Computed values

[PET-OMAD-S (machine-learned potential)] Al6 As3 P1 Sb2 (Cm): V/N = 24.3 Å^3/atom
[MACE-MPA-0 (machine-learned potential)] In1 N5 Y4 (R-3m): shear modulus (VRH average) = 98.33 GPa, Young's modulus (Voigt–Reuss–Hill average) = 243.4 GPa, elastic tensor component C11 = 299.4 GPa, elastic tensor component C12 = 88.12 GPa, elastic tensor component C13 = 78.26 GPa, elastic tensor component C33 = 305.1 GPa
[GGA-PBE] ScInN2 (I41/amd): conduction-band effective mass = 0.21 m₀
[HSE06@PBE] Mo2S3Te, sheet, +3% biaxial strain in its plane: electron affinity = 4.07 eV
[r²SCAN] Bi2 La1 Li1 (P4/nmm), +0.75% uniaxial strain along [110]: V/N = 28.8 Å^3/atom
[revPBE] MgNiTi2O6 (R3): magnetic moment per atom = 0.20 μ_B/atom
[GGA-PBEsol] alpha-cristobalite germania, -1.2% biaxial strain in the (001) plane: softest optical mode frequency at q = 0 (negative if unstable) = 70.88 1/cm
[GGA-PBEsol] Zr4Cu4HgGe (Cmmm): d_max from Zr to its first coordination shell = 3.249 angstrom
[PET-OMat-S (machine-learned potential)] Co1 O4 Sr1 Y1 (Cmmm), Amm2 order with 67% unlike pairs: total energy with respect to the I4mm-ordered phase = 8.944 meV per atom
[LAK] zirconium mononitride (P6_3/mmc), started as wurtzite (remark: doubtful: it includes the strain energy of another functional's geometry): E − E(NiAs-type) = -197.8 meV per atom
[GGA-PBE] NiAs-type titanium(II) sulfide: V/N = 14.9 Å^3/atom; vs experimental value: volume 15.18 Å³/atom (diffraction)
[GGA-PBE] Ta1 W2 (Fmmm), +1.2% biaxial strain in the (001) plane: d_max from W to its first coordination shell = 3.254 angstrom, strain perpendicular to the (001) plane = -1.134 %
[MACE-MPA-0 (machine-learned potential)] BaSr2Nb3O9 (P4/mmm): elastic tensor component C44 = 54.03 GPa, Hill-averaged Poisson ratio = 0.307, polycrystalline longitudinal sound velocity = 6.694 km s⁻¹, transverse elastic wave velocity in the polycrystal = 3.534 km s⁻¹, ΘD (elastic) = 490.4 K
[GGA-PBE] Ho2 Ni12 P7 (P-6): V/N = 12.3 Å^3/atom
[GGA-PBEsol] Al7 Zn1 (P4/mmm): K0 = 82 GPa
[PET-MAD-S 1.6+D3(BJ) (machine-learned potential)] WS2 (P63/mmc): elastic tensor component C44 = 18.06 GPa, Hill-averaged Poisson ratio = 0.233